Simulation summary

compound & space group & system & method & remark & result & experiment \\
\hline
Ba2TiSnO6 & P4/mmm, tetragonal & -1% (110) biaxial strain & PET-MAD-S 1.6 (machine-learned potential) & - & strain energy per atom 3.020 meV atom⁻¹; mean in-plane stress σ∥ (positive = tensile) -3.649 GPa & - \\
ScB7P8 & Imm2, orthorhombic & - & vdW-DF-C09 & - & density of states within about 0.4 eV of the Fermi energy 0.219 states/eV per atom & - \\
Fe2Co4CdSi & R-3m & on the lattice of Fe2Co4ZnSi & DFT-PBE & doubtful & density of states within about 0.2 eV of the Fermi energy 0.262 states/eV per atom; spin polarization near EF 59.48 % & - \\
ZnV2O6 & C2, monoclinic & (001) in-plane biaxial strain of +2.4%, no out-of-plane cell relaxation & DFT-PBE & doubtful: this method may have relaxed the cell to another structure than the given one & conduction-band effective mass 5.17 m_0 & - \\
W4S3Se5 & P3m1, trigonal & - & PBE+D3(BJ) & - & computed bandgap 0.70 eV & - \\
BaSrTi2O6 & Amm2 & - & DFT-PBE & - & conduction-band effective mass 0.60 m_0 & - \\
Sc2GaN3 & P-6m2, hexagonal & - & MACE-MPA-0 (machine-learned potential) & - & atomic volume 12.8 Å3/atom & - \\
Ge5C3 & Cm, monoclinic & +1.5% (001) biaxial strain & DFT-PBEsol & - & density of states within about 0.2 eV of the Fermi energy 0.120 states/eV per atom; mean in-plane stress σ∥ (positive = tensile) 3.116 GPa & - \\
SbB3O6 & C2 & - & DFT-PBEsol & - & crystal density 3.730 g/cm^3; average nearest-neighbor distance ⟨dNN⟩ 1.437 Å; length of lattice vector c 6.426 Å; β (conventional cell) 105.2 deg; mean Sb-site bond distance (CN = 6) 2.322 Å & - \\
wolframite NiWO4 & - & [100] axis strained uniaxially by +2% & DFT-r2SCAN & not the ground state & unit-cell parameter a 4.674 Å; b-axis lattice constant 5.618 Å; length of lattice vector c 4.882 Å; crystal density 7.941 g/cm^3; average nearest-neighbor distance ⟨dNN⟩ 1.877 Å; shortest O nearest-neighbour distance 1.804 Å & NiWO4 (P2/c): a = 4.599, b = 5.661, c = 4.907 Å (powder, on the paper's own axes) \\
GeSi4C5 & R3m, rhombohedral & - & PET-OMat-S (machine-learned potential) & - & ΔHf -0.12 eV atom⁻¹ & - \\
LuAlSi2O7 & C2/c & on the lattice of LuScSi2O7 & mBJ & doubtful & harmonic mean of the directional hole effective masses 2.977 m_0 & - \\